{"formula": "L10 IrV", "sg": "P4/mmm, No. 123", "xc": "PBE", "near-Fermi-level density of states (DOS, window half-width ≈ 0.4 eV) [states/eV per atom]": 1.090}
{"formula": "Ge3 Si1", "sg": "P3̄m1, No. 164", "xc": "GFN1-xTB (tight binding)", "atomic volume [Å³/atom]": 24}
{"formula": "Cu1 H12 N2 O6 Sn1", "sg": "P1̄, No. 2", "case": "-1.5% isotropic strain within the (100) plane", "xc": "r²SCAN+D3(BJ)", "magnetic moment [μB/atom]": 0.0}
{"formula": "Co1 Ni2 Si6", "sg": "Immm, No. 71", "case": "ε_[100] = +1.5%, uniaxial", "xc": "PBEsol", "atomic volume [Å³/atom]": 13}
{"formula": "Al2 Cu2 Ti3", "sg": "I4mm, No. 107", "case": "-4.5% isotropic strain within the (001) plane", "xc": "PBEsol", "atomic volume [Å³/atom]": 14}
{"formula": "Ta2NbMo2C5", "sg": "I4/mmm", "case": "-1% biaxial strain in the (001) plane", "xc": "PBE", "near-Fermi-level density of states (DOS, window half-width ≈ 0.2 eV) [states/eV per atom]": 0.379, "total energy per atom referenced to zero strain [meV/atom]": 5.740, "mean in-plane normal stress in the tension-positive convention [GPa]": -8.484}
{"formula": "Hg1 Pb1 Se2", "sg": "P3m1, No. 156", "xc": "RPBE", "atomic volume [Å³/atom]": 37}
{"formula": "Li2 O4 Se1", "sg": "Cmcm, No. 63", "case": "keeping the Li₂SO₄ lattice", "xc": "PBEsol", "mean nearest-neighbor separation [Å]": 1.723, "⟨d⟩ from the Se site to its 4 NNs [Å]": 1.655}
{"formula": "Cd2 Te3 Zn1", "sg": "P3̄m1, No. 164", "xc": "PBE", "near-Fermi-level density of states (DOS, window half-width ≈ 0.2 eV) [states/eV per atom]": 0.460}
{"formula": "Ge2 Hf1 O8 Zr1", "sg": "C2/m, No. 12", "xc": "PBE", "D_calc [g/cm3]": 6.611, "mean nearest-neighbor separation [Å]": 1.961, "lattice parameter a [Å]": 9.407, "length of lattice vector b [Å]": 6.163, "c lattice constant [Å]": 4.706, "lattice parameter β (conventional cell) [°]": 91.23}
{"formula": "Al1 B3 N4", "sg": "Imm2, No. 44", "xc": "PBE+D3(BJ)", "theoretical electronic band gap [eV]": 2.9}
{"formula": "Al1 O3 Sc1", "sg": "R3̄, No. 148", "xc": "SevenNet-0 (machine-learned potential)", "remark": "without LO-TO splitting", "highest-frequency Γ mode without LO–TO splitting [cm⁻¹]": 673}
{"formula": "CuSbSe2", "sg": "R3m", "xc": "PBE+D3", "near-Fermi-level density of states (DOS, window half-width ≈ 0.2 eV) [states/eV per atom]": 0.423}
{"formula": "cubic KAlO₂", "case": "keeping the RbAlO₂ lattice", "xc": "SCAN", "theoretical electronic band gap [eV]": 3.4}
{"formula": "hedenbergite (CaFeSi₂O₆)", "case": "magnetic moments reversed on every other (001) plane", "xc": "PBE", "magnetic moment [μB/atom]": 0.0}
{"formula": "Mo1 N2 V1", "sg": "P6₃/mmc, No. 194", "case": "-0.8% isotropic strain within the (0001) plane", "xc": "PBE", "theoretical electronic band gap [eV]": 0.0}
{"formula": "S1 Se6 Te1 W4", "sg": "Cm, No. 8", "xc": "optB88-vdW", "remark": "doubtful", "electron effective mass [m0]": 0.52}
{"formula": "Al1 Ba1 Ge1 H1", "sg": "P3m1, No. 156", "case": "ε_[0001] = -1.5%, uniaxial", "xc": "PBEsol", "lattice parameter a [Å]": 4.339, "c lattice constant [Å]": 5.013, "D_calc [g/cm3]": 4.834, "mean nearest-neighbor separation [Å]": 2.148, "shortest bond length from Al to its first coordination sphere [Å]": 1.740, "longest Al–X distance (X = first-shell neighbor) [Å]": 1.740, "experiment": "unstrained Al1 Ba1 Ge1 H1 (P3m1): a = 4.345, c = 5.216 Å (300 K, diffraction)"}
{"formula": "Ba1 Nb1 O6 Sc2", "sg": "R32, No. 155", "xc": "PBEsol", "atomic volume [Å³/atom]": 13}
{"formula": "Sc2InGaAl2N6", "sg": "C2", "xc": "PBEsol", "atomic volume [Å³/atom]": 10}
{"formula": "Ge1 Si2 Sn1", "sg": "Pmm2, No. 25", "xc": "PET-OMAD-S (machine-learned potential)", "atomic volume [Å³/atom]": 24}
{"formula": "BAl7N8", "sg": "Cm", "xc": "PBEsol", "atomic volume [Å³/atom]": 10}
{"formula": "Al2 B1 N6 Sc3", "sg": "Amm2, No. 38", "xc": "PET-MAD-S 1.6 (machine-learned potential)", "atomic volume [Å³/atom]": 11}
{"formula": "Ag11 Cu1 Sn4", "sg": "Pmm2, No. 25", "xc": "LDA", "remark": "doubtful: the k-mesh, or the interpolation on it, may be too coarse", "near-Fermi-level density of states (DOS, window half-width ≈ 0.4 eV) [states/eV per atom]": 0.252}
{"formula": "Au3 Cu3 Sn2", "sg": "P6̄m2, No. 187", "case": "(0001) plane strained biaxially by +2%, remaining dimensions unchanged", "xc": "LDA", "theoretical electronic band gap [eV]": 0.0}
{"formula": "Al1 As1 Bi1 P1", "sg": "R3m, No. 160", "xc": "PBE", "near-Fermi-level density of states (DOS, window half-width ≈ 0.2 eV) [states/eV per atom]": 0.281}
{"formula": "In1 Sb3 Se2 Te4", "sg": "Cm, No. 8", "xc": "PBEsol", "atomic volume [Å³/atom]": 30}
{"formula": "Ag2 Au1 Ir1 Lu4", "sg": "R3̄m, No. 166", "xc": "r2SCAN", "remark": "doubtful: it includes the strain energy of another functional's geometry", "formation energy per atom [eV atom⁻¹]": -0.7}
{"formula": "VS2", "case": "sheet, +3% biaxial strain in its plane", "xc": "PBE", "CBM depth below vacuum [eV]": 5.9}
{"formula": "F3 Mg1 Na1", "sg": "Pnma, No. 62", "case": "+0.75% isotropic strain within the (001) plane", "xc": "PBEsol", "theoretical electronic band gap [eV]": 6.8}
{"formula": "Cr1 H3 K1", "sg": "Pm3̄m, No. 221", "xc": "r2SCAN", "remark": "doubtful", "near-Fermi-level density of states (DOS, window half-width ≈ 0.2 eV) [states/eV per atom]": 0.114, "spin polarisation near the Fermi level [%]": 100}
{"formula": "RhCu5Al2", "sg": "R-3m", "xc": "PET-OMat-S (machine-learned potential)", "lowest Γ-point phonon frequency excluding acoustic modes (imaginary reported as negative) [cm⁻¹]": 70.59}